Calculated properties

According to PBEsol, A15 Mo3Al has an average DOS within approximately ±0.4 eV of the Fermi level of 0.431 states/eV per atom.
At the HSE06 level, the point defect v_{Te}^0 (site 2 of 2) in a sheet of SiTe2 (supercell of 24 atoms) shows a VBM depth below vacuum of 5.6 eV.
According to r2SCAN, a (110) slab of IrRhGe4 [I4_1/amd, #141] (8.3 Å thin film) has a surface formation energy of 1.1 J m⁻².
According to OFR2, the point defect Zn_{Hf} in 1T-HfTe2 (1 in every 9 substituted) has an average DOS within approximately ±0.4 eV of the Fermi level of 0.307 states/eV per atom.
According to HSE06, a (010) slab of Sc3InGaN5 [Imm2, #44] (4.5 Å thin film) has a computed energy band gap of 2.3 eV.
At the HSE06 level, Bi substituting for Ge in PdGeS3 [C2/m] (1 in 6) (remark: doubtful) shows a computed max. energy gap near E_F of 0.739 eV.
According to PBEsol, a (110) slab of Sc5As4Se [I4/m, #87] (18.1 Å thin film) has a surface formation energy of 1.3 J m⁻².
At the LDA level, a (100) slab of SrInP [Pnma, #62] (3.7 Å thin film) shows a surface formation energy of 0.8 J m⁻².
According to HSE06, a (11-20) film of IrRhNi2Al4 (about 8 Å thick ({110} on the underlying cubic axes), with Ag for the outermost Al) has a computed energy band gap of 0.0 eV.
According to HISS+SOC, the (100) surface of SrLaAgSe3 [P21/m] (15.3 Å film) has a computed energy band gap of 2.3 eV.
At the vdW-DF level, the point defect Tl_{Sn} in a sheet of SnPS3 (16.7% Tl doping) shows a vacuum work function of 5.7 eV.
At the r2SCAN level, the (110) surface of Nb5Pd4Au [P4/mmm] (7.9 Å film) shows a vacuum work function of 4.2 eV.
According to AM05, P substituting for N in MgTi4InN2 [P-6m2] (1 in 8) has an average DOS within approximately ±0.4 eV of the Fermi level of 0.587 states/eV per atom.
At the HSE12 level, the point defect Se_{O} in HfZr3O [R-3m, #166] (1 in every 7 substituted) shows an average DOS within approximately ±0.4 eV of the Fermi level of 0.449 states/eV per atom.
According to HSE06, a (100) slab of PtB [I4/mmm, #139] (7.6 Å thin film) has an average DOS within approximately ±0.2 eV of the Fermi level of 0.409 states/eV per atom.
According to HSE06, the point defect v_{Pb}^0 (next to 3 S and 3 Se) in Pb3SSe2 [P2_1/m, #11] (supercell of 24 atoms) has a computed max. energy gap near E_F of 0.993 eV and a computed HOMO-LUMO energy gap ΔE_HL of 0.000 eV.
According to r2SCAN, the point defect W_{Nb} in NbAl5 [C2/c, #15] (1 in every 6 substituted) has an a-axis length of 8.627 angstrom, a lattice constant b of 4.985 angstrom, a c of 9.291 angstrom, a mean distance between the dopant and its 12 nearest neighbours of 2.795 angstrom and a volume change per atom of -1.019 %.
According to SevenNet-l3i5 (machine-learned potential), the point defect Mn_{Co} in Mo2Rh3Co3 [P-6m2, #187] (1 in every 9 substituted) has an energy of substitution of -0.1 eV.
According to HSE06, a (11-20) slab of Y5N [R-3m, #166] (3.5 Å thin film) has an average DOS within approximately ±0.2 eV of the Fermi level of 1.048 states/eV per atom.
At the r2SCAN level, TiAgCuAl [F-43m, #216] shows an a-axis length of 6.213 angstrom, a density ρ of 6.819 g/cm³, an avg. NN distance r_NN of 2.691 angstrom and a mean interatomic distance between aluminum and its 8 nearest neighbouring atoms of 2.691 angstrom.
At the r2SCAN+rVV10 level, Sc6Al2PO11 [P1] (middle pair) (remark: doubtful: it includes the strain energy of another functional's geometry) shows a pair binding energy (negative = bound) of -3.192 eV.
At the LDA level, TiTcPtAl [F-43m, #216] shows a Poisson's ratio ν_H in the Hill approximation of 0.285.
At the PBEsol level, a (100)-oriented film of SrAu5Zn (thickness ~11 Å, Pt replacing the outermost Au atoms) shows an avg. NN distance r_NN of 2.705 angstrom, a height difference Δz between the highest and lowest atoms of 9.270 angstrom and a substituent–host nearest-neighbor distance in the film of 2.600 angstrom.
At the MS-PBEl level, the point defect Cl_{B} in Pt2B [P6_3/mmc, #194] (1 in every 8 substituted) shows an average DOS within approximately ±0.4 eV of the Fermi level of 0.451 states/eV per atom.
According to PBEsol, a (001) slab of TiW2 [I4/mmm, #139] (9.5 Å thin film) has a surface formation energy of 4.6 J m⁻².
At the HSE06 level, InGaZnO4 [Cmcm, #63] shows a computed max. energy gap near E_F of 2.750 eV and a computed HOMO-LUMO energy gap ΔE_HL of 2.750 eV. As measured, InGaZnO4 (phase not stated) has a band gap of 3.4 eV.
According to HSE06, BeZn3S4 [P-43m] has a density ρ of 3.758 g/cm³, an avg. NN distance r_NN of 2.217 angstrom, an a-axis length of 5.281 angstrom and a mean interatomic distance between sulfur and its 4 nearest neighbouring atoms of 2.290 angstrom.
At the HSE06 level, a (100) slab of Co2Pd2Ni5 [C2/m, #12] (10.2 Å thin film) shows a computed energy band gap of 0.0 eV.
At the PBEsol level, SrRhCoSi2 [I-4m2] shows a formation enthalpy of -0.7 eV atom⁻¹.
According to PET-MAD-S 1.6 (machine-learned potential), Pb3Mg2Sn3S8 [Cm] (remark: doubtful: it relaxed to a cell whose proportions differ from the given one's by over 8%) has a formation enthalpy of -0.8 eV atom⁻¹.
According to r2SCAN, the point defect Cu_{Cd} in CdGe2O5 [P-1, #2] (1 in every 4 substituted) has a computed max. energy gap near E_F of 1.391 eV and a computed HOMO-LUMO energy gap ΔE_HL of 1.391 eV.
According to rVV10, the point defect As_{Hg} in cinnabar-type HgO (1 in every 12 substituted) has a computed max. energy gap near E_F of 1.000 eV and a computed HOMO-LUMO energy gap ΔE_HL of 0.000 eV. Experimentally, undoped HgO (Pnma) has a band gap of 2.19 eV (powder, photoconductivity).